Simulation summary

| crystal | symmetry | case | measured | functional | remark | result |
|---|---|---|---|---|---|---|
| PtAl | P2/m | - | PtAl (P213): band gap 0 eV (a metal, no gap) | optB88-vdW | - | computed E$_{gap}$ 0.00 eV |
| TaAuCu | P-6m2 | - | - | MACE-MPA-0 (machine-learned potential) | - | Voigt–Reuss–Hill shear modulus 65.28 GPa; Young's modulus (Voigt–Reuss–Hill average) 178.9 GPa; single-crystal elastic constant C11 354.9 GPa; single-crystal elastic constant C12 192.9 GPa; single-crystal elastic constant C13 152.1 GPa; single-crystal elastic constant C33 361.7 GPa |
| Li4SrAs2 | R-3m | on the lattice of Li4SrP2 | - | r²SCAN | - | computed lowest direct bandgap 1.994 eV |
| MgScNO | P4/mmm | - | - | PET-OMAD-S (machine-learned potential) | - | volume per atom 10.5 A^3/atom |
| BaAl$_{2}$B$_{2}$O$_{7}$ | R32 | - | - | r²SCAN+D3(BJ) | doubtful: it includes the strain energy of another functional's geometry | heat of formation -3.07 eV per atom |
| MgMn2Hg2Te5 | Imm2 | - | - | MACE-MPA-0 (machine-learned potential) | not the ground state | volume per atom 34.8 A^3/atom |
| ordered Mg$_{0.6}$Zn$_{0.4}$Se | I$\bar{4}$m2 | uniaxially strained by +2% along [110] | - | GGA-PBEsol | without LO-TO splitting | highest Γ-point phonon frequency 335 cm^-1 |
| SrLaAuSTe2 | Cmcm | -1.6% biaxial strain in the (001) plane | - | GGA-PBEsol | - | lowest q = 0 optical phonon frequency ν$_{opt}$ (minus sign if imaginary) 34.76 cm^-1 |